TlKPb$_2$I$_6$ (P4/mmm, no. 123), cell parameters taken from CsKPb$_2$I$_6$ / DFT (PBEsol) / calculated minimum vertical band gap 1.319 eV
LaAlSc$_2$O$_6$ (P$\bar{3}$m1, no. 164) / r2SCAN meta-GGA / calculated minimum vertical band gap 3.621 eV
CdZnO2 (Cmmm), on the lattice of MgZnO2 / TPSS (remark: doubtful: the gap is so narrow that the bands may be crossed or inverted) / calculated minimum vertical band gap 0.025 eV
paraelectric LN / DFT (PBEsol) / calculated minimum vertical band gap 2.655 eV [experimental value: LiNbO3 (R3c): smallest direct gap = 4.12 eV (optical absorption)]
Cs$_2$Zn$_3$N$_2$S (P6/mmm, no. 191) / HSE06@PBE / calculated minimum vertical band gap 0.989 eV
Zn$_3$P$_2$O$_8$ (C2/c, no. 15), +2.4% [010] uniaxial strain / HSE06@PBE / calculated minimum vertical band gap 5.300 eV
ordered Mg$_{0.5}$Zn$_{0.5}$S$_{0.5}$Se$_{0.5}$ (Pmm2, no. 25), +1% [001] uniaxial strain / DFT (PBE) / calculated minimum vertical band gap 1.950 eV
ordered W$_{0.5}$Mo$_{0.5}$O$_3$ (Pmm2, no. 25), (001) in-plane biaxial strain of +2.4%, no out-of-plane cell relaxation / HSE06@PBE / calculated minimum vertical band gap 2.247 eV
AlN (aluminum nitride) (F$\bar{4}$3m, no. 216) / DFT (PBEsol) / calculated minimum vertical band gap 4.231 eV [experimental value: AlN (F-43m): smallest direct gap = 5.93 eV (film, spectroscopic ellipsometry)]
cubic lead hafnate, 16 GPa / DFT (PBE) / calculated minimum vertical band gap 2.506 eV [experimental value: PbHfO3 (perovskite, Pbam) at ambient pressure: band gap = 3.4 eV (optical measurement)]
HfSSe (P3m1, no. 156) / B3PW91 / calculated minimum vertical band gap 2.810 eV
Ge2SeSO6 (Pm) / r2SCAN meta-GGA / calculated minimum vertical band gap 3.208 eV